* HgMn5 (space group Cmmm): DFT-PBEsol net magnetic moment μ 0.54 Bohr magnetons per atom
* Ba2AgLiTe2F2 (space group P-4m2): DFT-PBEsol mass density 5.950 g cm⁻³, ⟨d_NN⟩ 2.726 Å, cell length a 4.474 Å, unit-cell edge length c 9.520 Å, average Ba-site bond length (4 nearest neighbors) 2.642 Å
* ZrNbCu2Sn4 (space group Cm), at 16 GPa: DFT-r2SCAN cell length a 16.80 Å, b lattice parameter 5.599 Å, unit-cell edge length c 8.821 Å, mass density 9.438 g cm⁻³, ⟨d_NN⟩ 2.679 Å, minimum distance from Zr to its nearest neighbors 2.868 Å
* Ba2PtAl (space group R3m): DFT-r2SCAN volume 38.6 Å³ per atom
* N (nitrogen) (space group R-3c), at 2 GPa: evGW0@r2SCAN theoretical band-gap energy 13.32 eV [experiment: N2 (Pa-3): optical gap 8.5 eV (film, 6 K, VUV absorption)]
* CIN (space group Pmmn): rVV10 mass density 3.307 g cm⁻³, ⟨d_NN⟩ 1.457 Å, cell length a 4.277 Å, b lattice parameter 6.082 Å, unit-cell edge length c 5.905 Å, mean first-shell distance at the I site 2.036 Å
* ordered InP0.8As0.2 (space group R-3m): DFT-PBEsol theoretical band-gap energy 0.00 eV
* PbMn3 (space group Pm-3m): DFT-r2SCAN (remark: not the ground state; doubtful) G_Hill 26.54 GPa, VRH-averaged elastic modulus E 70.03 GPa, elastic stiffness c11 90.92 GPa, Voigt-Reuss-Hill Poisson ratio ν_VRH 0.319, v_L (polycrystal) 3.435 km/s, polycrystalline transverse sound velocity 1.770 km/s
* monoclinic ZrO2 (space group P21/c): vdW-DF2 volume 12.7 Å³ per atom [experiment: volume 11.88 Å³/atom (diffraction)]
* Ba3Cr2O8 (barium chromate(V)) (space group R-3m), +2.25% biaxial strain parallel to (10-10): DFT-PBEsol volume 15.6 Å³ per atom [experiment: unstrained Ba3Cr2O8 (R-3m): volume 15.68 Å³/atom (296 K, diffraction)]
* TeOCl4 (space group I4/m): rev-vdW-DF2 (remark: doubtful: two programs disagree under rev-vdW-DF2) theoretical band-gap energy 0.72 eV
* ordered Mg0.25Cd0.25Zn0.5O (space group I-42m): MACE-MPA-0 (machine-learned potential) lowest ω_opt(Γ) (< 0 if imaginary) 104.8 cm⁻¹
* Bi2NiRuHf2 (space group I-42d): optB88-vdW theoretical minimum direct band gap 0.290 eV
* MnH12TeO9 (space group R3), at 3 GPa: HSE06+BSE E_b^exc of the direct-exciton ground state 1.156 eV, real part of the complex refractive index at 589 nm with excitonic effects 1.659
* Ag3CuS2 (space group I41/a), +1.6% biaxial strain in the (001) plane: PBEsol+D3(BJ) (remark: doubtful) reciprocal of the direction-averaged inverse hole effective mass 0.645 m_0
* H4Pb2CuO4Br2 (space group P4mm), on the lattice of H4Pb2CuO4Cl2: SCAN theoretical band-gap energy 0.97 eV
* Y2AsBi (space group P4/mmm): MS2 theoretical band-gap energy 0.00 eV
* Sm2O2Se (space group P-3m1): DFT-HSE06 volume 18.5 Å³ per atom [experiment: volume 18.36 Å³/atom (diffraction)]
* Mo2C (dimolybdenum carbide) (space group Pbcn), +1% biaxial strain parallel to (100): DFT-HSE06 DOS within ~0.4 eV of E_F 0.419 states/eV per atom, energy relative to the unstrained structure 3.814 meV atom⁻¹, average in-plane stress (tensile positive) 5.055 GPa
* PbAlBa6Sb (space group P-6): PET-OMat-S (machine-learned potential) G_Hill 10.58 GPa, VRH-averaged elastic modulus E 27.08 GPa, elastic stiffness c11 34.62 GPa, elastic stiffness c12 18.51 GPa, elastic stiffness c13 12.03 GPa, elastic stiffness c33 31.46 GPa
* Pd6AuAl2 (space group Fmmm): DFT-HSE06 theoretical band-gap energy 0.00 eV
* AgBC4N4 (silver tetracyanoborate) (space group P-43m), uniaxial [001] strain of +0.8%: DFT-HSE06 (remark: doubtful) reciprocal of the direction-averaged inverse hole effective mass 4.962 m_0
* FeMn5Pd6 (space group C2/m): DFT-HSE06 (remark: not the ground state) theoretical band-gap energy 0.00 eV
* Pt2HfS2Se4 (space group Cm): DFT (LDA) volume 20.3 Å³ per atom
* PbCoNi2 (space group F-43m): DFT-PBEsol (remark: doubtful) DOS within ~0.2 eV of E_F 1.552 states/eV per atom, largest single-site spin moment (m_max) 0.788 Bohr magnetons
* Ti6C5S (space group C2/m): DFT-r2SCAN heat of formation -1.08 eV per atom
* HfZr2SiO8 (space group Immm): TASK (remark: doubtful) m_e* 1.06 m_0
* TlCs2Cl3 (space group Immm): CAM-B3LYP theoretical band-gap energy 7.88 eV
* Zn2CuGe (space group P63/mmc): DFT-PBEsol heat of formation 0.11 eV per atom
* Sc3SnO2 (space group P63/mmc), +1.5% shear strain between [0001] and [1-100]: DFT-HSE06 DOS within ~0.4 eV of E_F 0.362 states/eV per atom, energy relative to the unstrained structure 0.836 meV atom⁻¹, shear stress component 1.257 GPa
* Al2Cu3Pt2 (space group R3m): SOGGA11 DOS within ~0.2 eV of E_F 0.420 states/eV per atom
* C2H5O3Re (space group P21/c), at 3 GPa: B1WC theoretical minimum direct band gap 4.870 eV